Simulation summary

Compound	Space group	System	Method	Result	observed
MgZnO2	P-6m2	+2% uniaxial strain along [1-100]	HSE06@PBE	calculated band gap Eg 2.97 eV	MgZnO2 (alloy, P63mc): band gap 4.5 eV (film)
potassium tetrabromoplatinate(II)	P4/mmm	(001) in-plane biaxial strain of +2%	DFT-PBEsol	total energy per atom referenced to zero strain 2.058 meV/atom; direction-averaged in-plane stress σip (positive for tension) 0.506 GPa	-
CsCl-type ScCu	-	-	DFT-PBEsol	volume 16.5 A^3/atom	volume 17.26 Å³/atom (diffraction)
aluminum nitride	-	at 4 gigapascals	DFT-PBEsol	volume change -1.896 %	-